{"compound": "Cu2ZnGaTe4", "space_group": "Aem2, No. 39", "method": "DFT-r2SCAN", "volume [Å³/atom]": 27.0}
{"compound": "Ge2S2SeTe", "space_group": "Pm", "method": "rev-vdW-DF2", "volume [Å³/atom]": 22.9}
{"compound": "Rh", "system": "[111] axis strained uniaxially by +2.4%", "method": "GFN1-xTB (tight binding)", "volume [Å³/atom]": 14.4, "experimental value": "unstrained Rh (Fm-3m): volume 13.75 Å³/atom (diffraction)"}
{"compound": "AsNO2F6", "space_group": "C2/m, No. 12", "system": "at a pressure of 1 GPa", "method": "r2SCAN+D3(BJ)", "volume [Å³/atom]": 11.6}